{"compound": "Li2CdSiS2Se2", "space_group": "Cc", "system": "-1.5% biaxial strain in the (001) plane", "method": "CHGNet 0.3.0 (machine-learned potential)", "atomic volume [Å3/atom]": 22.9}
{"compound": "Pt4CoAl5", "space_group": "P4/mmm", "method": "GGA-PBEsol", "atomic volume [Å3/atom]": 13.8}
{"compound": "Mg2PtPd3", "space_group": "Cmmm", "system": "+1.5% biaxial strain in the (001) plane", "method": "HSE12s", "atomic volume [Å3/atom]": 15.5}
{"compound": "Te2Se", "space_group": "P63mc", "system": "-1.5% uniaxial strain along [0001]", "method": "r2SCAN+D3(BJ)", "hole effective mass (harmonic mean over directions) [m_e]": 0.264, "elastic strain energy [meV/atom]": 0.634, "σ (uniaxial, tension positive) [GPa]": -0.432}
{"compound": "Ti4GaC3 MAX phase", "system": "+2% biaxial strain in the (0001) plane", "method": "GGA-PBEsol", "calculated band gap [eV]": 0.00}
{"compound": "chalcopyrite CdGeP2", "measured": "band gap = 1.72 eV", "method": "HSE", "calculated smallest direct gap [eV]": 1.723}
{"compound": "AgTi4", "space_group": "R-3m", "method": "HSE", "remark": "doubtful: it includes the strain energy of another functional's geometry", "formation energy from the elements [eV/atom]": 0.09}
{"compound": "KBaP", "space_group": "F-43m", "system": "-1.2% biaxial strain in the (110) plane", "method": "r²SCAN", "remark": "doubtful", "hole effective mass (harmonic mean over directions) [m_e]": 1.308}
{"compound": "UCo2P2", "space_group": "P4/nmm", "method": "HSE", "calculated band gap [eV]": 0.00}
{"compound": "MnGaSi", "space_group": "Pnma", "method": "GGA-PBEsol", "bulk modulus B [GPa]": 187}
{"compound": "ilmenite-type NiTiO3", "measured": "saturation moment per atom = 0.446 μB (in a saturating field, 1.5 K, pulsed-field magnetisation)", "method": "HSE", "remark": "not the ground state", "total magnetic moment per atom [μB per atom]": 0.40}
{"compound": "Zr2Fe2Ir4CoNi3Ga4", "space_group": "Fmm2", "method": "PET-OMat-S (machine-learned potential)", "atomic volume [Å3/atom]": 14.1}
{"compound": "MnFeGe2", "space_group": "P4/mmm", "system": "-2.25% biaxial strain in the (100) plane, other dimensions held", "method": "LDA", "total magnetic moment per atom [μB per atom]": 0.11}
{"compound": "Ni5CuAl4", "space_group": "P4/mmm", "method": "GGA-PBEsol", "C44 [GPa]": 127.6, "ν (Hill average)": 0.349}
{"compound": "Ge7C", "space_group": "Pmm2", "system": "+3% biaxial strain in the (010) plane", "method": "LAK", "DOS near EF (about ±0.2 eV) [states/eV per atom]": 0.048}
{"compound": "HgZnS2", "space_group": "P63mc", "method": "GGA-PBEsol", "bulk modulus B [GPa]": 67}